DFT results

PET-OMat-S (machine-learned potential) run on Cd3Zn2Se2Te3 (space group Imm2) finished: cell volume per atom = 31 Å³/atom
DFT (PBEsol) run on B2 ZrRu finished: cell volume per atom = 17 Å³/atom [measured: volume = 17.21 Å³/atom (diffraction)]
HISS run on Zr2N (space group R-3m) finished: cell volume per atom = 16 Å³/atom
MACE-MPA-0+D3(BJ) (machine-learned potential) run on Cu2N2C2SO (space group Pm) (remark: doubtful: it relaxed to a cell whose proportions differ from the given one's by over 8%) finished: cell volume per atom = 15 Å³/atom